compound & symmetry & case & theory & remark & result & measured \\
\hline
Ba$_2$MgInAl$_6$ & C222 & - & MS2 & - & N(E) within ~0.4 eV of E$_F$ 0.257 states/eV per atom & - \\
Ta$_3$Hg & Pm$\bar{3}$n & - & r2SCAN & without LO-TO splitting & maximum zone-center phonon frequency (no LO-TO splitting) 211 cm-1 & - \\
Li$_2$HgTe$_2$ & I4/mmm & - & evGW0@r2SCAN & - & calculated minimum direct band gap 1.785 eV; median energy of optical transitions 5.723 eV & - \\
B2 ruthenium aluminide & Pm$\bar{3}$m & -3.6% uniaxial strain along [001] & PBEsol & - & volume 13.0 Å³/atom & unstrained RuAl (Pm-3m): volume 13.39 Å³/atom (diffraction) \\